Within HSE06, NpAsS in P4/nmm is found to have an average DOS within approximately ±0.2 eV of the Fermi level of 0.243 states/eV per atom, a spin polarization near the Fermi level of 44.94 % and a maximum spin magnetic moment on a single atom of 3.485 μB.
As measured, Bi2Se2Te (alloy, R-3m) has a band gap of 0.25 eV (ARPES at 10-80 K). Bi2Se2Te in I4/mmm was studied in r2SCAN, where its theoretical bandgap energy equals 0.00 eV.
Within rev-vdW-DF2, WVSSe2Te in P3m1 is found to have a density ρ of 7.410 g/cm^3, an average nearest-neighbor distance of 2.540 angstrom, a lattice parameter a of 3.330 angstrom, a unit-cell parameter c of 25.77 angstrom and a ⟨d⟩ from the V site to its 6 NNs of 2.448 angstrom.
ScB3N4 in Amm2 (Imm2 atomic arrangement) was studied in PBEsol, where its median photon energy hν for optical transitions equals 4.400 eV.
PbHgSe in P3m1 was studied in PBEsol, where its formation energy equals -0.24 eV/atom.
Hg3Al2Se6 in R3 was studied in PBEsol, where its conduction-band effective mass equals 0.10 m₀.
FeSi-type AlPt (uniaxially strained by -2.4% along [001]) was studied in PET-MAD-S 1.6 (machine-learned potential), where its volume equals 14.4 Å3/atom.
C17H10FN3O2 in P-1 (at p = 3 GPa) was studied in rVV10 (remark: without LO-TO splitting), where its top zone-centre optical mode equals 3214 cm-1.
Within PBEsol, AgBC4As4 in P-43m is found to have a formation energy of 1.38 eV/atom.
Within HSE06, Ba2Bi2O7 in C2/m is found to have a theoretical min. direct gap of 2.840 eV.
Within HSE06, InCu5Sn2 in Pmm2 is found to have a theoretical bandgap energy of 0.00 eV.
Within WC, Cd6S2SeTe3 in Cm (remark: doubtful: it includes the strain energy of another functional's geometry) is found to have a formation energy of -0.46 eV/atom.